SrCd2Au2Al2 in R-3m
functional: DFT-r2SCAN
volume: 22.4 Å³ per atom

rutile tin dioxide in P42/mnm, no. 136
functional: DFT-PBEsol
volume: 12.2 Å³ per atom
expt.: volume = 11.91 Å³/atom (diffraction)